{"formula": "iridium telluride (IrTe2)", "sg": "#12", "experiment": "IrTe2 (C2): volume = 23.77 Å³/atom (100 K, diffraction)", "xc": "PBE+D3(BJ)", "atomic volume [Å^3/atom]": 23.6}